- Mg4SnGeO8 [F-43m]: HSE calculated lowest direct band-gap energy E_dir 4.454 eV
- In4GaSb5 [Imm2]: r2SCAN+D3(BJ) (remark: doubtful: the gap is so narrow that the bands may be crossed or inverted) calculated lowest direct band-gap energy E_dir 0.017 eV; vs experimental value: Ga0.2In0.8Sb (alloy, F-43m): band gap 0.23 eV (polycrystal, 300 K, electrical and optical)
- CaLa2Se4 [Fd-3m]: HSE calculated lowest direct band-gap energy E_dir 3.104 eV
- AlB2N3 [P6_3mc], -0.5% (0001) biaxial strain: GGA-PBEsol calculated lowest direct band-gap energy E_dir 4.789 eV
- NaLi2P [Fm-3m]: HSE calculated lowest direct band-gap energy E_dir 3.259 eV
- Cs2SrPbCl6 [Fm-3m]: r2SCAN+D3(BJ) calculated lowest direct band-gap energy E_dir 4.760 eV
- Sr2CN2O [R-3m]: SCAN calculated lowest direct band-gap energy E_dir 4.230 eV
- kesterite Cu2ZnSnSe4, at a pressure of 1.5 GPa: HISS+SOC calculated lowest direct band-gap energy E_dir 1.141 eV; vs experimental value: Cu2ZnSnSe4 (I-4) at ambient pressure: band gap 1.05 eV (single crystal, electrolyte electroreflectance)
- MgZnSi2Sb3P [P1], +1.6% uniaxial strain along [001]: DD-r2SCANH calculated lowest direct band-gap energy E_dir 1.418 eV
- Mg2CdZnS4 [R3m]: r2SCAN+D4 calculated lowest direct band-gap energy E_dir 1.803 eV
- Rb2TaNbO6 [R3m], with the lattice vectors of K2TaNbO6: HSE calculated lowest direct band-gap energy E_dir 3.131 eV
- LaTiTaO6 [P-31c]: HSE calculated lowest direct band-gap energy E_dir 5.305 eV
- NaLiSrSiO4 [I-4], -2% (001) biaxial strain: HSE calculated lowest direct band-gap energy E_dir 6.829 eV
- MgCd2ZnSe4 [Pm], at a pressure of 0.5 GPa: evGW@r2SCAN calculated lowest direct band-gap energy E_dir 2.578 eV
- Y2Zr2O7 [C2/m]: HSE calculated lowest direct band-gap energy E_dir 6.027 eV
- CaSnO3 [Cmcm], uniaxially strained by -1% along [100]: r2SCAN0 calculated lowest direct band-gap energy E_dir 5.613 eV
- Rb2AcBiS4 [P2/m], at a pressure of 2 GPa: DD-RSH-CAM calculated lowest direct band-gap energy E_dir 3.385 eV
- wurtzite MgTe [P6_3mc], -1.5% (0001) biaxial strain: B1WC calculated lowest direct band-gap energy E_dir 3.391 eV, energy relative to the unstrained structure 2.754 meV/atom, mean biaxial stress (tension positive) -0.955 GPa; vs experimental value: unstrained MgTe (β, wurtzite, P63mc): band gap 3.49 eV (direct)
- Li3PSe4 [Pmn2_1], at a pressure of 3 GPa: HSE calculated lowest direct band-gap energy E_dir 2.989 eV
- AlGaO2Cl2 [Pmm2]: DD-RSH-CAM calculated lowest direct band-gap energy E_dir 7.820 eV
- Sn2Cl3Br [Cmcm]: HSE calculated lowest direct band-gap energy E_dir 3.574 eV
- CaGa2Sb2O7 [R32]: r²SCAN calculated lowest direct band-gap energy E_dir 3.723 eV
- PbB2SnO6 [R-3]: r2SCAN+rVV10 calculated lowest direct band-gap energy E_dir 4.580 eV
- CdHfO3 [R-3], with the lattice vectors of CaHfO3: GGA-PBEsol calculated lowest direct band-gap energy E_dir 2.958 eV
- Al2IBr [C2/m], with the lattice vectors of Ga2IBr: HISS+SOC calculated lowest direct band-gap energy E_dir 1.627 eV
- Si2CN4 [Aea2], uniaxially strained by +1.2% along [100]: HISS calculated lowest direct band-gap energy E_dir 6.655 eV, energy relative to the unstrained structure 0.974 meV/atom, uniaxial stress σ (positive in tension) 1.980 GPa
- WSSe [R3m], at 4 GPa: DD-RSH-CAM calculated lowest direct band-gap energy E_dir 2.301 eV; vs experimental value: WSSe (alloy, P63/mmc): optical gap 1.77 eV (1 layer, micro-photoluminescence peak)
- wurtzite MgSe [P63mc], -2.4% biaxial strain in the (10-10) plane: RS-DDH calculated lowest direct band-gap energy E_dir 4.110 eV; vs experimental value: unstrained MgSe (zinc blende, F-43m): band gap 4.05 eV (300 K)
- BiTlSe3 [R3m]: r2SCANh calculated lowest direct band-gap energy E_dir 1.254 eV
- Hf2SnS2Se4 [P3m1]: HSE06+D3(BJ) calculated lowest direct band-gap energy E_dir 2.012 eV
- GeAs2Te4 [R-3m]: GW (G0W0 from r2SCAN) (remark: doubtful) calculated lowest direct band-gap energy E_dir 0.495 eV
- Sc2InAl3N6 [Pm]: r2SCAN+SOC calculated lowest direct band-gap energy E_dir 1.858 eV